At the DFT (PBEsol) level, Sn$_{6}$Cu$_{2}$Pd$_{3}$Co (P$\bar{3}$m1) (-2% [0001] uniaxial strain) shows a lattice constant a of 4.077 Å, a lattice constant c of 15.45 Å, a density of 9.088 g/cm³, a mean distance to the nearest neighbour of 2.593 Å, a shortest distance from Co to its first shell of neighbours of 2.423 Å and a longest distance from Co to its first shell of neighbours of 2.601 Å.
At the DFT (PBEsol) level, SiGe (Cm) (-2.4% uniaxial strain along [010]) shows a lattice constant a of 20.44 Å, a lattice constant b of 3.838 Å, a lattice constant c of 5.603 Å, a density of 3.954 g/cm³, a mean distance to the nearest neighbour of 2.375 Å and a shortest distance from Ge to its first shell of neighbours of 2.384 Å.
When NbP (I41md) is measured, a = 3.33, c = 11.38 Å (NbAs type) and the density is 6.5 g/cm³ (tetragonal, 298 K). At the DFT (PBEsol) level, NbP (I4$_{1}$md) shows a lattice constant a of 3.319 Å, a lattice constant c of 11.28 Å, a density of 6.621 g/cm³, a mean distance to the nearest neighbour of 2.517 Å, a shortest distance from Nb to its first shell of neighbours of 2.517 Å and a longest distance from Nb to its first shell of neighbours of 2.523 Å.
At the DFT (PBEsol) level, ordered PdTe$_{0.5}$Se$_{1.5}$ (P2$_{1}$) (-1% [001] uniaxial strain) shows a lattice constant a of 6.279 Å, a lattice constant b of 6.275 Å, a lattice constant c of 6.203 Å, a density of 7.847 g/cm³, a mean distance to the nearest neighbour of 2.565 Å and a shortest distance from Se to its first shell of neighbours of 2.533 Å.
Measurements on Sn3N4 (γ, spinel, Fd-3m) find a density of 7.42 g/cm³. According to DFT (PBEsol), beta-Sn3N4 (P63/m) has a lattice constant a of 8.833 Å, a lattice constant c of 3.436 Å, a density of 5.896 g/cm³ and a mean distance to the nearest neighbour of 2.030 Å.
At the DFT (PBE) level, Ni$_{3}$PdGeSi$_{3}$ (Pm) (-2% [010] uniaxial strain) shows a lattice constant a of 5.424 Å, a lattice constant b of 3.326 Å, a lattice constant c of 5.903 Å, a density of 6.851 g/cm³, a mean distance to the nearest neighbour of 2.345 Å and a shortest distance from Si to its first shell of neighbours of 2.261 Å.
According to DFT (PBEsol), NiCoGeSi (Pmc2$_{1}$) (-3% [100] uniaxial strain) has a lattice constant a of 3.130 Å, a lattice constant b of 5.868 Å, a lattice constant c of 5.295 Å, a density of 7.457 g/cm³, a mean distance to the nearest neighbour of 2.283 Å and a shortest distance from Co to its first shell of neighbours of 2.293 Å.
At the DFT-LDA level, Pb$_{2}$Na$_{3}$ (C2/m) shows a lattice constant a of 15.19 Å, a lattice constant b of 5.292 Å, a lattice constant c of 3.542 Å, a density of 5.639 g/cm³, a mean distance to the nearest neighbour of 3.247 Å and a β of the conventional cell of 90.17 °.
At the DFT (PBEsol) level, Sn$_{3}$GeSi$_{8}$ (Cm) (-1% [010] uniaxial strain) shows a lattice constant a of 15.03 Å, a lattice constant b of 3.991 Å, a lattice constant c of 9.697 Å, a density of 3.880 g/cm³, a mean distance to the nearest neighbour of 2.417 Å and a shortest distance from Sn to its first shell of neighbours of 2.538 Å.
At the DFT (PBE) level, a freestanding sheet of NbOBrI shows a lattice constant a of 3.934 Å, a lattice constant b of 7.259 Å and a height between the outermost atoms of 4.601 Å.
According to DFT (PBEsol), TiNaNBr (R3m) (biaxial ε$_{∥}$ = +3%, (0001) plane) has a lattice constant a of 3.409 Å, a lattice constant c of 19.75 Å, a density of 4.130 g/cm³, a mean distance to the nearest neighbour of 2.397 Å, a shortest distance from N to its first shell of neighbours of 2.066 Å and a longest distance from N to its first shell of neighbours of 2.066 Å.
At the DFT (PBE) level, GaScO$_{3}$ (R3c) (10 GPa) shows a lattice constant a of 5.147 Å, a lattice constant c of 13.57 Å, a density of 5.206 g/cm³, a mean distance to the nearest neighbour of 1.948 Å, a shortest distance from Sc to its first shell of neighbours of 2.039 Å and a longest distance from Sc to its first shell of neighbours of 2.165 Å.
According to DFT (PBE), ordered CrW$_{0.5}$Mo$_{0.5}$N$_{2}$ (P3m1) (biaxial ε$_{∥}$ = +1.6%, (0001) plane) has a lattice constant a of 2.825 Å, a lattice constant c of 21.72 Å, a density of 9.732 g/cm³, a mean distance to the nearest neighbour of 2.100 Å, a shortest distance from N to its first shell of neighbours of 2.054 Å and a longest distance from N to its first shell of neighbours of 2.213 Å.
According to DFT (PBEsol), NiCoFe$_{2}$ (P$\bar{6}$m2) has a lattice constant a of 2.453 Å, a lattice constant c of 8.114 Å, a density of 9.004 g/cm³, a mean distance to the nearest neighbour of 2.453 Å, a shortest distance from Fe to its first shell of neighbours of 2.453 Å and a longest distance from Fe to its first shell of neighbours of 2.481 Å.
At the DFT (PBEsol) level, NbTa$_{2}$Hf$_{2}$C$_{5}$ (R$\bar{3}$m) (biaxial ε$_{∥}$ = -1%, (0001) plane) shows a lattice constant a of 3.155 Å, a lattice constant c of 39.28 Å, a density of 12.83 g/cm³, a mean distance to the nearest neighbour of 2.232 Å, a shortest distance from Hf to its first shell of neighbours of 2.263 Å and a longest distance from Hf to its first shell of neighbours of 2.287 Å.
According to DFT (r2SCAN), ordered PbZr$_{0.5}$Ti$_{0.5}$O$_{3}$ (Fm$\bar{3}$m) has a lattice constant a of 8.086 Å, a density of 8.159 g/cm³ and a mean distance to the nearest neighbour of 2.152 Å.
According to DFT (PBE), KCsNO$_{8}$I (I$\bar{4}$m2) (+2.4% [110] uniaxial strain) has a lattice constant a of 5.870 Å, a lattice constant c of 13.71 Å, a density of 3.102 g/cm³, a mean distance to the nearest neighbour of 1.817 Å, a shortest distance from Cs to its first shell of neighbours of 3.217 Å and a longest distance from Cs to its first shell of neighbours of 3.488 Å.
Experimentally, Ba2LaCu3O7 (Pmmm) has a = 3.897, b = 3.934, c = 11.791 Å (X-ray powder diffraction, on the paper's own axes). At the DFT (PBEsol) level, Ba2LaCu3O7 (Pmmm) (-1.6% biaxial strain in the (001) plane) shows a lattice constant a of 3.795 Å, a lattice constant b of 3.845 Å, a lattice constant c of 11.79 Å, a density of 6.915 g/cm³, a mean distance to the nearest neighbour of 2.074 Å and a shortest distance from O to its first shell of neighbours of 1.859 Å.
At the DFT (PBE) level, Ni$_{2}$PtMn (Pmmm) shows a lattice constant a of 2.697 Å, a lattice constant b of 3.634 Å, a lattice constant c of 5.251 Å, a density of 11.86 g/cm³, a mean distance to the nearest neighbour of 2.598 Å and a shortest distance from Mn to its first shell of neighbours of 2.605 Å.
According to DFT (PBEsol), ordered Si$_{0.5}$Ge$_{0.2}$Sn$_{0.3}$ (R3m) has a lattice constant a of 4.080 Å, a lattice constant c of 50.74 Å, a density of 4.371 g/cm³, a mean distance to the nearest neighbour of 2.460 Å, a shortest distance from Si to its first shell of neighbours of 2.353 Å and a longest distance from Si to its first shell of neighbours of 2.559 Å.
According to DFT (PBE), TiSiO4 (Cmmm) has a lattice constant a of 6.296 Å, a lattice constant b of 6.360 Å, a lattice constant c of 2.805 Å, a density of 4.138 g/cm³, a mean distance to the nearest neighbour of 1.840 Å and a shortest distance from Ti to its first shell of neighbours of 1.927 Å.
At the DFT (PBEsol) level, PbSrSiGeO$_{6}$ (Pmmm) (biaxial ε$_{∥}$ = +3%, (001) plane) shows a lattice constant a of 3.879 Å, a lattice constant b of 5.448 Å, a lattice constant c of 5.232 Å, a density of 7.382 g/cm³, a mean distance to the nearest neighbour of 2.020 Å and a shortest distance from O to its first shell of neighbours of 1.829 Å.
At the DFT (PBEsol) level, ordered MnS$_{0.5}$Se$_{0.5}$ (P$\bar{6}$m2) (15 GPa) shows a lattice constant a of 3.199 Å, a lattice constant c of 5.695 Å, a density of 7.269 g/cm³, a mean distance to the nearest neighbour of 2.293 Å, a shortest distance from Mn to its first shell of neighbours of 2.251 Å and a longest distance from Mn to its first shell of neighbours of 2.575 Å.
According to DFT (PBEsol), ordered GeZr$_{0.5}$Ti$_{0.5}$O$_{3}$ (Pmm2) (3 GPa) has a lattice constant a of 3.833 Å, a lattice constant b of 7.610 Å, a lattice constant c of 4.320 Å, a density of 5.012 g/cm³, a mean distance to the nearest neighbour of 1.940 Å and a shortest distance from Ti to its first shell of neighbours of 1.714 Å.
At the DFT (PBE) level, ordered CdSe$_{0.5}$Te$_{0.5}$ (R3m) (biaxial ε$_{∥}$ = +1%, (0001) plane) shows a lattice constant a of 4.578 Å, a lattice constant c of 22.03 Å, a density of 5.375 g/cm³, a mean distance to the nearest neighbour of 2.738 Å, a shortest distance from Te to its first shell of neighbours of 2.835 Å and a longest distance from Te to its first shell of neighbours of 2.864 Å.
According to DFT (PBE), NaLiMn2S4 (Pmm2) (-0.5% biaxial strain in the (001) plane) (remark: not the ground state) has a lattice constant a of 3.462 Å, a lattice constant b of 5.268 Å, a lattice constant c of 7.680 Å, a density of 3.178 g/cm³, a mean distance to the nearest neighbour of 2.453 Å and a shortest distance from Na to its first shell of neighbours of 2.652 Å.
According to DFT (PBEsol), NdNiPdAl3 (P63/mmc) (-1% biaxial strain in the (0001) plane) has a lattice constant a of 5.303 Å, a lattice constant c of 8.206 Å, a density of 6.487 g/cm³, a mean distance to the nearest neighbour of 2.643 Å, a shortest distance from Ni to its first shell of neighbours of 2.560 Å and a longest distance from Ni to its first shell of neighbours of 2.560 Å.
According to DFT (r2SCAN), Sn$_{3}$InAu (Cc) has a lattice constant a of 11.67 Å, a lattice constant b of 6.555 Å, a lattice constant c of 6.592 Å, a density of 8.798 g/cm³, a mean distance to the nearest neighbour of 2.874 Å and a β of the conventional cell of 90.63 °.
According to DFT (PBE), RuMnGe$_{2}$Si$_{2}$ (Cmce) has a lattice constant a of 10.38 Å, a lattice constant b of 8.164 Å and a lattice constant c of 8.394 Å.
At the DFT (PBE) level, NbTa$_{5}$C$_{6}$ (P$\bar{6}$) (3 GPa) shows a lattice constant a of 5.280 Å, a lattice constant c of 6.021 Å, a density of 12.22 g/cm³, a mean distance to the nearest neighbour of 2.164 Å, a shortest distance from Nb to its first shell of neighbours of 2.210 Å and a longest distance from Nb to its first shell of neighbours of 2.210 Å.
In experiments on unstrained Hf0.5Ti0.5O2 (Pbcn), the density is 7.21 g/cm³. According to DFT (PBEsol), ordered Hf$_{0.5}$Ti$_{0.5}$O$_{2}$ (Pmn2$_{1}$) (biaxial ε$_{∥}$ = +1.5%, (001) plane) has a lattice constant a of 3.941 Å, a lattice constant b of 6.301 Å, a lattice constant c of 9.004 Å, a density of 4.313 g/cm³, a mean distance to the nearest neighbour of 1.886 Å and a shortest distance from Ti to its first shell of neighbours of 1.791 Å.
According to DFT (PBEsol), Zn$_{5}$CdO$_{6}$ (Cm) (+0.8% [001] uniaxial strain) has a lattice constant a of 12.05 Å, a lattice constant b of 3.274 Å, a lattice constant c of 7.891 Å, a density of 5.912 g/cm³, a mean distance to the nearest neighbour of 1.988 Å and a shortest distance from O to its first shell of neighbours of 1.948 Å.